| compound | symmetry | case | theory | remark | highest Γ-point phonon frequency [cm^-1] | lab value |
|---|---|---|---|---|---|---|
| SrZnWO5 | C2/c | - | PET-OMat-S (machine-learned potential) | without LO-TO splitting | 879 | - |
| orthorhombic ordered Sc0.5In0.5N | Pmmn | at 2 GPa | PBEsol | without LO-TO splitting | 575 | - |
| LaAgOS | Cmme | - | r²SCAN | without LO-TO splitting | 465 | - |
| tetragonal In2AlNSb2 | I-4m2 | - | MACE-MPA-0 (machine-learned potential) | without LO-TO splitting | 346 | - |
| tetragonal ordered Hf0.5Ti0.5Au | P4mm | -2.25% biaxial strain in the (001) plane | r²SCAN | without LO-TO splitting | 258 | - |
| trigonal CsK2I3 | P-3m1 | - | N12 | without LO-TO splitting | 117 | - |
| cubic V3CuN | Pm-3m | - | r²SCAN | without LO-TO splitting | 762 | - |
| orthorhombic CdZn2O3 | Imm2 | - | r²SCAN | without LO-TO splitting | 543 | - |
| trigonal ordered Sn0.375Ge0.25Si0.375 | P3m1 | at 2 GPa | PBEsol | without LO-TO splitting | 376 | - |
| cubic indium arsenide | Pa-3 | - | GFN1-xTB (tight binding) | without LO-TO splitting | 236 | InAs (F-43m): highest zone-centre phonon 216.3 cm⁻¹ (Raman line scan) |
| MgZn3Ge4As8 | P1 | on the lattice of MgZn3Si4As8 | PBEsol | without LO-TO splitting | 332 | - |
| trigonal CdZn5S5Se | P3m1 | - | r²SCAN | without LO-TO splitting | 344 | - |
| hexagonal Ti6RhTe2 | P-62m | - | PET-OMat-S (machine-learned potential) | without LO-TO splitting | 281 | - |
| α-tin | - | +0.5% biaxial strain in the (110) plane | r²SCAN | without LO-TO splitting | 187 | Sn (alpha-Sn, diamond structure, Fd-3m): highest zone-centre phonon 197 cm⁻¹ (film, Raman spectroscopy) |
| orthorhombic ordered Cd0.75Hg0.25Te | Pmm2 | - | HSE06 | without LO-TO splitting | 150 | - |
| hexagonal HfAuAl | P6_3/mmc | on the lattice of NbAuAl | HSE06 | without LO-TO splitting | 347 | - |
| orthorhombic strontium peroxide | Cmcm | - | r²SCAN | without LO-TO splitting | 888 | SrO2 (I4/mmm): highest zone-centre phonon 865 cm⁻¹ (powder, Raman) |
| MoSSe | P21/m | - | r²SCAN+rVV10 | without LO-TO splitting | 453 | MoSSe (Janus 2H-type monolayer, P3m1): highest zone-centre phonon 441 cm⁻¹ (monolayer, 298 K, Raman) |
| tetragonal Co3TlAl2 | P4/mmm | - | PBEsol | without LO-TO splitting | 392 | - |
| tetragonal Ta3Nb2Ag | P4/mmm | - | PBEsol | without LO-TO splitting | 219 | - |
| orthorhombic aluminum sulfide | Pbcn | - | HSE06 | without LO-TO splitting | 446 | - |
| cubic Zr2MoAu | Fm-3m | - | PET-OMat-S (machine-learned potential) | without LO-TO splitting | 187 | - |
| cubic dimagnesium carbide | Fm-3m | +1.5% biaxial strain in the (001) plane | r²SCAN | without LO-TO splitting | 392 | - |
| cubic TaNiSi | F-43m | +1% biaxial strain in the (001) plane | HISS | without LO-TO splitting | 329 | - |
| Rh3PtGa2 | P2/m | +3% biaxial strain in the (001) plane, other dimensions held | PBEsol | without LO-TO splitting | 223 | - |
| monoclinic Cd3ZnSe3Te | Cm | - | PBEsol | without LO-TO splitting | 197 | - |
| tetragonal YAu2Ge2 | I4/mmm | on the lattice of YPd2Ge2 | PET-OMAD-S (machine-learned potential) | without LO-TO splitting | 336 | - |
| Rh2O3(II)-type gallium oxide | - | +1% biaxial strain in the (010) plane | MACE-MPA-0 (machine-learned potential) | without LO-TO splitting | 663 | unstrained Ga2O3 (β, C2/m): highest zone-centre phonon 763 cm⁻¹ (298 K, Ag(10), highest Raman-active mode) |
| rhombohedral CdGeIn4O8 | R3m | - | r²SCAN | without LO-TO splitting | 668 | - |
| hexagonal LiAuC2 | P-6m2 | - | PET-MAD-S 1.6 (machine-learned potential) | without LO-TO splitting | 1992 | highest zone-centre phonon 1998 cm⁻¹ (Raman) |
| cubic ZrRuFeGe | F-43m | - | PBEsol | without LO-TO splitting | 239 | - |
| orthorhombic KLi2F3 | Immm | +0.8% biaxial strain in the (010) plane | PBEsol | without LO-TO splitting | 457 | - |